* Ag3Au3Sn2 [Pmm2], periodic 1/1 multilayer: PBEsol average volume per atom 18.5 Å³/atom
* barium digermanide (BaGe2) [P-3m1]: SevenNet-l3i5 (machine-learned potential) average volume per atom 28.9 Å³/atom; vs measured: BaGe2 (I41/amd): volume = 27.93 Å³/atom (diffraction)
* molybdenum(IV) oxide (MoO2) [R3m]: r²SCAN+rVV10 average volume per atom 11.2 Å³/atom; vs measured: MoO2 (P21/c): volume = 10.83 Å³/atom (diffraction)
* Co2Ge2Zr [I4/mmm]: r2SCAN average volume per atom 14.4 Å³/atom
* Zr2FeZn [P4/mmm]: PBEsol average volume per atom 16.7 Å³/atom
* In2Mg4Pt3Rh3 [Pmma], periodic 2/2 multilayer: r2SCAN average volume per atom 15.7 Å³/atom
* scheelite-type CaMoO4 [I41/a]: HSE06 average volume per atom 13.2 Å³/atom; vs measured: volume = 12.98 Å³/atom (diffraction)
* CdZn5Se3S3 [R3], 2 + 2 superlattice: PBEsol average volume per atom 21.6 Å³/atom